Crystal & Symmetry & Case & Functional & Remark & Result & lab value \\
\hline
VPt & P4/mmm & -2% biaxial strain in the (001) plane & hybrid DFT (HSE06) & - & average volume per atom 13.4 Å^3/atom & unstrained VPt (P4/mmm): volume 14.08 Å³/atom (diffraction) \\
Ga$_{4}$Pb & I4/m & - & DFT (PBEsol) & doubtful & density of states N(E) averaged over approximately E$_{F}$ ± 0.2 eV 0.402 states/eV per atom & - \\
ordered Cs$_{0.2}$K$_{0.4}$Rb$_{0.4}$F & C2/m & -3% uniaxial strain along [001] & DFT (r2SCAN) & - & first-shell K bond distance (max.) 2.794 Å; mean ε$_{trans}$ 1.075 % & - \\
SrHfPd2Al & I-4m2 & - & DFT (r2SCAN) & - & average volume per atom 21.8 Å^3/atom & - \\
MgCd$_{3}$Hg$_{2}$S$_{6}$ & P3m1 & +0.8% uniaxial strain along [11-20] & DFT (r2SCAN) & - & calculated min. direct gap 0.775 eV & - \\
BaInCu$_{2}$ & R3m & - & SevenNet-l3i5 (machine-learned potential) & - & incompressibility 44 GPa & - \\
LaBi4AgS8 & R3m & - & DFT (r2SCAN) & - & calculated E$_{gap}$ 1.74 eV & - \\
ordered Mg$_{0.2}$Zn$_{0.8}$Te$_{0.4}$Se$_{0.6}$ & Cm & - & hybrid DFT (HSE06) & - & calculated E$_{gap}$ 2.20 eV & - \\
YScO$_{4}$ & Cm & at 3 GPa & HSE06+BSE & - & electron–hole binding energy of the lowest direct excitonic state 1.051 eV; energy of the lowest optically active exciton 4.492 eV; refractive index at λ = 589 nm from the Bethe–Salpeter equation 2.120 & - \\
WTi$_{2}$Al & P4$_{2}$/mmc & on the lattice of WMo2Al & DFT (PBEsol) & - & density of states N(E) averaged over approximately E$_{F}$ ± 0.2 eV 1.357 states/eV per atom & - \\
marcasite FeS$_{2}$ & Pnnm & +1.5% biaxial strain in the (001) plane, other dimensions held & DFT (PBEsol) & - & strain energy 7.214 meV/atom; avg. in-plane stress (+ = tension) 5.938 GPa & - \\
Cs3RbTeHI & I4mm & - & PET-MAD-S 1.6+D3(BJ) (machine-learned potential) & - & C$_{44}$ 4.81 GPa; maximum zone-centre vibrational frequency of the computational cell 603.3 cm-1; ΔE$_{mix}$ vs. I4mm Cs$_{4}$TeHI and I4mm Rb$_{4}$TeHI 17.09 meV/atom; ν (Hill average) 0.271; polycrystalline P-wave velocity 2.269 km s⁻¹; v$_{t}$ (polycrystal) 1.273 km s⁻¹ & - \\
GeVTe$_{3}$ & R$\bar{3}$ & - & hybrid DFT (HSE06) & doubtful: it includes the strain energy of another functional's geometry & enthalpy of formation -0.46 eV atom⁻¹ & - \\
Cs$_{2}$AuH & R$\bar{3}$m & - & DD-PBE0 & - & calculated min. direct gap 3.516 eV & - \\
CsPbTlCl6 & P312 & - & r2SCAN+SOC & - & calculated E$_{gap}$ 2.40 eV & - \\
cubic KTaO$_{3}$ & - & +2.4% shear strain between [110] and [001] & DFT (PBEsol) & without LO-TO splitting & highest phonon wavenumber at q = 0 (without LO–TO splitting) 539 cm-1 & unstrained KTaO3 (cubic perovskite, Pm-3m): highest zone-centre phonon 838 cm⁻¹ (295 K, infrared reflectance) \\
Ti$_{4}$IrAg & P4/mmm & at 4 GPa & r2SCAN+SOC & - & average volume per atom 15.9 Å^3/atom & - \\
In3Ga2As4Sb & R3m & at 3 GPa & optPBE-vdW & - & lowest zone-centre optic mode frequency (negative when imaginary) 22.23 cm-1 & - \\
CsBrF$_{2}$ & Pnnm & at 2 GPa & DFT (r2SCAN) & - & cell length a 4.919 Å; lattice parameter b 7.378 Å; lattice constant c 5.237 Å; mass density 4.382 g/cm3; mean nearest-neighbour distance 2.210 Å; shortest F nearest-neighbour distance 1.968 Å & - \\
Zn3Si & Pmm2 & - & hybrid DFT (HSE06) & - & density of states N(E) averaged over approximately E$_{F}$ ± 0.2 eV 0.266 states/eV per atom; avg. Fermi velocity v$_{F}$ 12.41 10⁵ m/s & - \\
CaB2SiO6 & R-3 & - & TM & doubtful & directional harmonic mean hole mass ⟨1/m$_{h}$*⟩⁻¹ 2.739 m₀ & - \\
Eu$_{2}$PdPtGe$_{6}$ & Amm2 & - & DFT (r2SCAN) & without LO-TO splitting & highest phonon wavenumber at q = 0 (without LO–TO splitting) 245 cm-1 & - \\
LaLuSi$_{2}$O$_{7}$ & C2 & - & HSE06+BSE & doubtful & electron–hole binding energy of the lowest direct excitonic state 0.823 eV; refractive index at λ = 589 nm from the Bethe–Salpeter equation 1.835 & - \\
Mg2Sn2Se3Te & Cm & -2% biaxial strain in the (100) plane & hybrid DFT (HSE06) & - & calculated E$_{gap}$ 0.60 eV & - \\